{"compound": "α-cristobalite SiO2", "space_group": "P43212", "method": "r²SCAN", "calculated largest energy gap near the Fermi level [eV]": 6.174, "calculated E_gap (HOMO-LUMO) [eV]": 6.174, "measured": "SiO2 (amorphous, fused silica): band gap 9.0 eV (298 K)"}
{"compound": "RbBF4", "space_group": "Cmcm", "method": "AM05", "volume [Å³/atom]": 18.2, "measured": "RbBF4 (Pnma): volume 15.61 Å³/atom (diffraction)"}
{"compound": "PbSiCTe", "system": "neutral Te-on-Pb antisite in a sheet, 36-atom cell", "method": "SCAN", "remark": "doubtful", "workfunction [eV]": 3.38}
{"compound": "gold antimonide (Au5Sb)", "space_group": "R32", "system": "neutral vacancy on the Sb sublattice (V_Sb), periodic cell with 24 atoms", "method": "GGA-PBEsol", "remark": "doubtful", "density of electronic states g(E) within roughly 0.4 eV on either side of the Fermi level [states/eV per atom]": 0.323}
{"compound": "HfSiO4", "space_group": "P21/c", "system": "(001) surface, 10.0 Å film", "method": "HSE06@PBE", "electron affinity χ [eV]": 2.10}
{"compound": "Cd2MgPAs", "space_group": "P3m1", "system": "neutral vacancy on the Cd sublattice (V_Cd) (next to 3 As, 3 Cd and 1 P), pure-element reservoirs, 30-atom supercell", "method": "PET-OMat-S (machine-learned potential)", "formation energy E_f [eV]": 0.86}
{"compound": "hafnium zirconium oxide (HfZrO4)", "space_group": "Pc", "method": "HSE", "calculated bandgap [eV]": 5.38}
{"compound": "TiNbCo4", "space_group": "F-43m", "method": "GGA-PBEsol", "density of electronic states g(E) within roughly 0.4 eV on either side of the Fermi level [states/eV per atom]": 1.438, "near-E_F spin polarization [%]": -10.15, "largest atomic spin magnetic moment [μB]": 0.423}
{"compound": "tantalum niobium phosphide (TaNbP2)", "space_group": "P1", "method": "HSE", "calculated E_gap (HOMO-LUMO) [eV]": 0.030}
{"compound": "magnesium beryllium oxide (MgBe3O4)", "space_group": "P3m1", "system": "(11-20) face, 4.3 Å thick film", "method": "GGA-PBE", "calculated bandgap [eV]": 3.71}
{"compound": "ZnSiN2", "space_group": "P3m1", "method": "GLLB-SC", "electron effective mass [m_0]": 0.27}
{"compound": "tetragonal PbTiO3", "space_group": "P4mm", "system": "neutral Li interstitial, 30-atom cell", "method": "GGA-PBE", "calculated largest energy gap near the Fermi level [eV]": 1.982, "calculated E_gap (HOMO-LUMO) [eV]": 0.000}
{"compound": "La4N3H3", "space_group": "P2/m", "method": "GGA-PBE", "remark": "doubtful: it includes the strain energy of another functional's geometry", "formation enthalpy [eV atom⁻¹]": -1.17}
{"compound": "NbMoB4", "space_group": "Pmmm", "system": "neutral Nb vacancy, 24-atom cell", "method": "GGA-PBEsol", "mean outward relaxation of the nearest neighbours around the defect [Å]": -0.066, "largest displacement of a host atom [Å]": 0.075}
{"compound": "GaAl3Sb4", "space_group": "R3m", "method": "GGA-PBEsol", "calculated largest energy gap near the Fermi level [eV]": 0.552, "calculated E_gap (HOMO-LUMO) [eV]": 0.552}
{"compound": "In2GaPAs2", "space_group": "P3m1", "system": "(11-20) surface, 8.4 Å film", "method": "HSE", "calculated bandgap [eV]": 1.72}
{"compound": "Sr-La compound SrLa", "system": "(11-20) surface slab, ~12 Å thick, outermost Sr replaced by Ba", "method": "PBE+D4", "density of electronic states g(E) within roughly 0.2 eV on either side of the Fermi level [states/eV per atom]": 2.078}
{"compound": "VW2Ta3C6", "space_group": "P-6", "method": "GGA-PBEsol", "formation enthalpy [eV atom⁻¹]": -0.02}
{"compound": "Zn3MgS3Te", "space_group": "P3m1", "system": "neutral vacancy on the Te sublattice (V_Te), periodic cell with 32 atoms", "method": "HSE06+D3(BJ)", "calculated largest energy gap near the Fermi level [eV]": 1.523, "calculated E_gap (HOMO-LUMO) [eV]": 1.523}
{"compound": "Al5PAs4", "space_group": "R3m", "system": "neutral P self-interstitial (P_i), periodic cell with 30 atoms", "method": "PBEsol+D3", "remark": "doubtful", "calculated largest energy gap near the Fermi level [eV]": 0.480}
{"compound": "Lu2HgS4", "space_group": "Fd-3m", "method": "GGA-PBEsol", "formation enthalpy [eV atom⁻¹]": -1.56}
{"compound": "Ga3InN3As", "space_group": "Cm", "method": "GGA-PBEsol", "density of electronic states g(E) within roughly 0.4 eV on either side of the Fermi level [states/eV per atom]": 0.145}
{"compound": "titanium molybdenum silicide (Ti2MoSi6)", "space_group": "C222", "method": "r2SCAN+SOC", "density of electronic states g(E) within roughly 0.4 eV on either side of the Fermi level [states/eV per atom]": 0.289}
{"compound": "In4NSb3", "space_group": "Amm2", "system": "Sb-site Si (Si_Sb) (site 2 of 2), Si doping level: 8.33%", "method": "GGA-PBE", "density of electronic states g(E) within roughly 0.4 eV on either side of the Fermi level [states/eV per atom]": 0.321}
{"compound": "rock-salt PbSe", "space_group": "Fm-3m", "system": "neutral Se-on-Pb antisite, 32-atom cell", "method": "PBE0", "largest atomic spin magnetic moment [μB]": 0.847}
{"compound": "Na-Li-Pt compound NaLiPt4", "space_group": "F-43m", "system": "neutral Pt-on-Li antisite (Pt_Li), periodic cell with 24 atoms", "method": "GGA-PBEsol", "density of electronic states g(E) within roughly 0.4 eV on either side of the Fermi level [states/eV per atom]": 0.565}
{"compound": "titanium chromium carbide (TiCrC2)", "space_group": "R-3m", "system": "(11-20) face, 7.3 Å thick film", "method": "GGA-PBEsol", "remark": "doubtful", "γ_surf [J/m^2]": 3.14}
{"compound": "GaIn2Se2S", "system": "2D form", "method": "DFT-LDA", "ionization potential (IP) [eV]": 6.14}
{"compound": "ScYSi2O7", "space_group": "C2", "method": "MACE-MPA-0 (machine-learned potential)", "bulk modulus [GPa]": 141}
{"compound": "zirconium tin oxide (Zr3SnO8)", "space_group": "R-3", "method": "rigid-ion Morse (force field)", "volume [Å³/atom]": 11.5}
{"compound": "Zr4TiC5", "space_group": "C2/m", "system": "(100) surface, 9.5 Å film", "method": "PW91", "calculated bandgap [eV]": 0.00}
{"compound": "Ti-Ta-Co compound TiTa2Co9", "space_group": "Cmmm", "method": "GGA-PBE", "volume [Å³/atom]": 11.8}